1. rocksalt CrN: DFT (r2SCAN) m_spin(Cr) 2.33 μ_B; vs observed: ordered moment 2.4 μB (for Cr, in the orthorhombic phase below the Néel point, by neutron diffraction)
2. Ti2Yb2O7 in #227: HSEsol computed bandgap energy 4.2 eV
3. cubic RbBH4 in #216: rVV10 single-crystal elastic constant C33 40.7 GPa, single-crystal elastic constant C44 5.2 GPa, single-crystal elastic constant C66 5.2 GPa
4. AlTi4N3 in P63/mmc: DFT (LDA) modulus of elasticity in shear (isotropic) 168 GPa, isotropic Young's modulus 403 GPa, isotropic transverse contraction ratio 0.201, single-crystal elastic constant C11 455 GPa, single-crystal elastic constant C12 118 GPa, single-crystal elastic constant C13 120 GPa; vs observed: shear modulus 127 GPa (polycrystal, under 1 vol% TiN), Young's modulus 310 GPa (polycrystal, under 1 vol% TiN), Poisson's ratio 0.22 (polycrystal, 295 K, ultrasonic pulse-echo)
5. CaC2-type LuC2: MACE-MPA-0 (a learned potential that was trained on PBE), at its own relaxed structure and not DFT's volume 13 Å^3/atom
6. SnGeS3 in #14: DFT (r2SCAN) enthalpy of formation -0.4 eV/atom
7. Cr2Ba3O8 in #166: r²SCAN+U volume 16 Å^3/atom; vs observed: volume 15.68 Å³/atom (296 K, diffraction)
8. Ni2Sc in #227: rVV10 m_spin(Sc) 0.00 μ_B, m_spin(Ni) 0.00 μ_B
9. zinc-blende CdTe in F-43m: rVV10 lattice constant a 6.630 angstrom; vs observed: a = 6.48 Å (zincblende, 300 K)
10. GaCr2C in #194: vdW-DF2 modulus of elasticity in shear (isotropic) 84.0 GPa, isotropic Young's modulus 206 GPa, isotropic transverse contraction ratio 0.229, single-crystal elastic constant C11 230 GPa, single-crystal elastic constant C12 61.7 GPa, single-crystal elastic constant C13 79.8 GPa
11. SnF4 in I4/mmm: DFT (r2SCAN) cohesive energy 3.98 eV/atom; vs observed: cohesive energy 3.69 eV per atom (heats of formation)
12. Rb3Ti3O20P5 in #29: r²SCAN+D3 volume 14 Å^3/atom
13. Cr5Si3 in I4/mcm: DFT (r2SCAN) m_spin(Cr) 2.33 μ_B, m_spin(Si) 0.01 μ_B
14. Mo3Ni2O8 in #186: LAK lattice constant a 5.790 angstrom, unit-cell parameter c 10.008 angstrom; vs observed: a = 5.747, c = 9.863 Å (15 K, neutron powder diffraction)
15. Pb2KCl5 in #14: r²SCAN+D3 (remark: it relaxed far from the starting structure) single-crystal elastic constant C33 41.5 GPa, single-crystal elastic constant C44 13.5 GPa, single-crystal elastic constant C66 17.1 GPa
16. Ag5IO6 in #167: vdW-DF-cx volume 13 Å^3/atom; vs observed: volume 13.63 Å³/atom (diffraction)
17. Th3P4-type Nd3Te4: optB86b-vdW enthalpy of formation -1.5 eV/atom
18. C14 Cr2Ti: RPBE enthalpy of formation -0.1 eV/atom
19. Ca3WO6 in P21/c: DFT (PBE) computed direct gap E_g^dir 3.41 eV
20. In2Li2GeSe6 in #9, geometry optimized at the r²SCAN+rVV10 level: G₀W₀@r²SCAN computed bandgap energy 2.8 eV; vs observed: band gap 2.3 eV (powder)
21. Nb2K4S11 in #29: HSEsol lattice constant a 13.153 angstrom, unit-cell parameter b 7.422 angstrom, unit-cell parameter c 17.889 angstrom; vs observed: a = 13.107, b = 7.471, c = 17.966 Å (293 K, diffraction, on the paper's own axes)
22. ZnEu2BaO5 in #62: hybrid DFT (HSE06) electronic part of the relative permittivity (ε_el) 4.19
23. Eu3S4 in I-43d: rVV10 net magnetization 2.7 Bohr magnetons per atom
24. L12 AlNi3: vdW-DF2 m_spin(Ni) 0.27 μ_B; vs observed: ordered moment 0.075 μB (cubic Cu3Au type (L1_2), for Ni, magnetisation)